Simulation summary

formula, space group, case, experiment, method, formation energy [eV/atom]
Ba2SeCl3, "I4/mmm, no. 139", -, -, r2SCAN, -2.54
cesium metaphosphate, "C222_1, no. 20", -, "CsPO3 (P21/c): formation enthalpy -1241 kJ/mol (298.15 K, National Bureau of Standards evaluation)", r2SCAN, -2.43
Ni7Se6, P-62m, -, -, r2SCAN, -0.20
SrCaPb, Pnma, -, -, PBE, -0.59
Au2In2Ga, "P6_3/mmc, no. 194", -, -, r2SCAN, -0.20
CdCl2-type nickel dioxide, -, -, -, r²SCAN+rVV10, -0.93
BaPd2Sn2, P4/nmm, -, -, r2SCAN, -0.75
TcMnSi2, "P2_1, no. 4", -, -, PBEsol, -0.53
Ac7Pt4As6, "R-3m, no. 166", -, -, r2SCAN, -1.53
AgCoF3, "P-1, no. 2", -, -, r²SCAN+U, -1.85
MnCu3As, "P4/nmm, no. 129", -, -, r²SCAN+rVV10, -0.14
ReAlSi, I4mm, no spin, -, r2SCAN, -0.51
gallium telluride, "R3m, no. 160", -, "GaTe (C2/m): formation enthalpy -78.8 kJ/mol (298 K, calorimetry)", r²SCAN+D3, -0.42
Tl4MnS3, P3m1, -, -, r2SCAN, -0.58
Ba2CdAs2, "Ibam, no. 72", -, -, r2SCAN, -1.12
CaBiO2Cl, "P2_1/m, no. 11", -, -, HSE06, -2.04